We ran r2SCAN meta-GGA on L10 FePt and found that its density of states within about 0.2 eV of the Fermi level is 0.612 states/eV per atom, its mean Fermi velocity is 5.360 10⁵ m/s, its spin polarisation near the Fermi level is -54.76 % and its largest spin moment on one atom is 3.281 μB. When it is measured, the ordered moment is 2.8 μB (for Fe, by neutron diffraction, on a bulk sample).
When BaSr3C8 in C2 is calculated with r2SCAN meta-GGA, the static dielectric constant is 8.9.
When LaSBr in P4/nmm is calculated with PBEsol+D3(BJ)+U, the computed smallest direct gap is 2.830 eV.
When Pt2AgGa in P4/mmm is calculated with r2SCAN meta-GGA, the resistivity times mean free path, ρλ (in the basal plane) is 13.96 10⁻¹⁶ Ω m² and the resistivity times mean free path, ρλ (along c) is 9.746 10⁻¹⁶ Ω m².
We ran PBEsol+U on Mg₂Zn₃Te₅ in Imm2 and found that its volume is 29.7 Å³ per atom.
When L12 Fe₃Ge (-1.6% biaxial strain in the (001) plane) is calculated with r2SCAN meta-GGA, the lowest optical phonon at the zone centre (negative if imaginary) is 191.1 cm⁻¹.
We ran DFT (PBEsol) on HgIn₂SnI₄ in C2/m and found that its formation energy is -0.54 eV per atom.
We ran HSE06 hybrid DFT on Sc₄SbTe₄ in C2/m (-3% uniaxial strain along [001], other dimensions held) and found that its computed band gap is 0.00 eV.
We ran vdW-DF3-opt2 on Ag₂Al in I4/mmm and found that its volume is 16.5 Å³ per atom.
We ran PET-OMat-S (machine-learned potential) on La₂CdCu in P4/mmm and found that its bulk modulus is 46 GPa.
We ran DFT (PBEsol) on t-HfO₂ (+1.2% biaxial strain in the (100) plane) and found that its energy relative to the unstrained cell is 2.810 meV/atom and its mean in-plane stress, positive in tension is 3.336 GPa.
When Nb₂AgC in P6₃/mmc is calculated with HSE06 hybrid DFT (remark: without LO-TO splitting), the highest zone-center phonon frequency is 673 cm⁻¹.